First-principles data

With MACE-MPA-0 (machine-learned potential), we obtain for PtNiSi2 (Pmc21) a volume of 13.7 Å³ per atom.

Calculations on ordered Ga₀.₅Al₀.₅As₀.₅P₀.₅ (No. 160) (2/2 superlattice) with DFT (PBE) yield a volume of 22.2 Å³ per atom.

In experiments on Bi2Mg2Ca (P-3m1), the volume is 29.76 Å³/atom (diffraction). With DFT (PBE), we obtain for Bi₂Mg₂Ca (No. 164) a volume of 30.7 Å³ per atom.

With MACE-MPA-0 (machine-learned potential), we obtain for Hf2CoP (P21/m) a volume of 16.0 Å³ per atom.

Calculations on Ag5CuSn2 (Pmm2) with PET-MAD-S 1.6 (machine-learned potential) yield a volume of 18.1 Å³ per atom.

With DFT (PBE), we obtain for Sn₃Mg₃S₄Se₂ (No. 13) (2/2 superlattice) a volume of 22.8 Å³ per atom.

Calculations on ordered In₀.₅Al₀.₂₅Ga₀.₂₅P (No. 115) (2/2 superlattice) with DFT (PBE) yield a volume of 23.6 Å³ per atom.

Calculations on Al₂B₂N₂AsP (No. 187) (1/1 superlattice) with PET-OMat-S+D3(BJ) (machine-learned potential) yield a volume of 14.5 Å³ per atom.

With Stillinger-Weber (force field), we obtain for ordered CdS₀.₅Te₀.₂₅Se₀.₂₅ (No. 115) (1/1 superlattice) a volume of 27.6 Å³ per atom.

Calculations on ordered Sn₀.₂₅Si₀.₇₅ (No. 156) with GFN1-xTB (tight binding) yield a volume of 24.1 Å³ per atom.

With DFT (PBEsol), we obtain for NbTiGe2 (Pmmm) a volume of 16.0 Å³ per atom.

Calculations on PtPdGe₂ (No. 26) with MACE-MPA-0 (machine-learned potential) yield a volume of 16.6 Å³ per atom.

Calculations on ordered In₀.₂₅Ga₀.₂₅Al₀.₅N (No. 6) (1/1 superlattice) with PET-OMAD-S (machine-learned potential) yield a volume of 11.9 Å³ per atom.

With DFT (PBEsol), we obtain for W₂Ti (No. 69) a volume of 15.7 Å³ per atom.

Calculations on PdNiCo₂GeSi₃ (No. 6) (2/2 superlattice) with SevenNet-0 (machine-learned potential) yield a volume of 13.0 Å³ per atom.

Calculations on GaBP₂O₈ (No. 81) (2/2 superlattice) with DFT (PBEsol) yield a volume of 12.4 Å³ per atom.